compound  space group  case  theory  remark  result  lab value
TiCo2Al  P4/mmm  -4.5% uniaxial strain along [001], other dimensions held  SevenNet-0 (machine-learned potential)  -  strain energy E_s 19.35 meV/atom; uniaxial stress (+ tensile, − compressive) -11.10 GPa  -
LaCrGe3  P63/mmc, hexagonal  -  vdW-DF-cx  -  net magnetization 0.27 μ_B/atom  saturation moment per atom 0.25 μB (hexagonal)
Ba2MnHgS4  P4/mmm, tetragonal  alternating spin-up and spin-down (100) planes  DFT-PBE  -  computed bandgap 0.00 eV  -
Sn2Si3CGe4  Imm2  +1% biaxial strain in the (001) plane  DFT-PBEsol  -  electronic density of states near the Fermi level (within about 0.2 eV) 0.112 states/eV per atom; strain energy E_s 1.604 meV/atom; ⟨σ_∥⟩ (tension positive) 1.260 GPa  -
In3GaTe2Se2  C2  -0.8% uniaxial strain along [001]  DFT-HSE06  -  computed E_g^dir 0.739 eV  -
AuCu3Sn4  C2/m  -  DFT-PBE  -  V/N 20.8 Å³/atom  -
ZrTiSi4  Amm2, orthorhombic  under biaxial strain of +1.2% in the (001) plane  DFT-PBEsol  -  electronic density of states near the Fermi level (within about 0.2 eV) 0.247 states/eV per atom; strain energy E_s 4.317 meV/atom; ⟨σ_∥⟩ (tension positive) 3.738 GPa  -
KLaTi2O6  Amm2  +0.5% biaxial strain in the (001) plane  PET-OMAD-S (machine-learned potential)  without LO-TO splitting  ω_max(Γ) 698 cm-1  -